Calculated properties

CdKGeAs2 (P-1, triclinic) / HSE / calculated band gap: 1.32 eV
FeSbO4 (I4_1md, tetragonal) / HSE / calculated least direct gap: 3.13 eV / density: 6.08 g/cm³; vs measured: FeSbO4 (rutile, P42/mnm): density = 6 g/cm³ (powder)
copper cadmium indium selenide (CuCd2InSe4) (I-42m, tetragonal) / r²SCAN / energy of formation: -0.65 eV/atom
RbNbF6 (P42/mmc) / GGA-PBE / net moment: 0.00 μB/atom
half-Heusler CoHfSb / GGA-PBE / density: 10.66 g/cm³ / cohesive energy: 5.39 eV/atom
NaLiN6 (C2/m, monoclinic) / r²SCAN / calculated least direct gap: 4.45 eV
rubidium strontium antimonide (RbSrSb) (P4/nmm, tetragonal) / GGA-PBE / energy of formation: -0.78 eV/atom
AgBaF4 (I4/mcm) / r²SCAN / volume: 17.7 Å³/atom
cesium sodium iron oxide (Cs2NaFe3O6) (C2, monoclinic) / r²SCAN / largest atomic moment: 3.48 μB / magnetisation: 0.00 T / lead of parallel spins over the best other order: -465 meV per magnetic atom
Gd-Ni compound Gd3Ni2 (C2/m, monoclinic) / r²SCAN / largest atomic moment: 7.25 μB / magnetisation: 2.33 T / size of the spin polarisation at Fermi level: 15 % / lead of parallel spins over the best other order: 11 meV per magnetic atom; vs measured: net moment = 4.2 μB/atom (at 5 K, by magnetisation, on a polycrystal)
calcium cobalt oxide (CaCo4O5) (Pna2_1, orthorhombic) / r2SCAN+U / volume: 12.8 Å³/atom
LiNbI2Br4 (P1) / HSEsol / volume: 31.8 Å³/atom
Tl2MgS2 (P-3m1) / HSE / calculated band gap: 0.96 eV
zirconium vanadium oxide (ZrV2O7) (P6_3/mmc, hexagonal) / r²SCAN / density: 2.55 g/cm³ / energy above competing phases: -41 meV/atom / cohesive energy: 6.38 eV/atom; vs measured: ZrV2O7 (cubic, Pa-3): density = 3.0223 g/cm³ (ceramic, 300 K, XRD Rietveld refinement)
TiRb2TeO6 (R3, rhombohedral) / r2SCANh / calculated band gap: 3.70 eV
magnesium beryllium sulfide (MgBeS2) (P3m1, trigonal) / r2SCANh / energy of formation: -1.30 eV/atom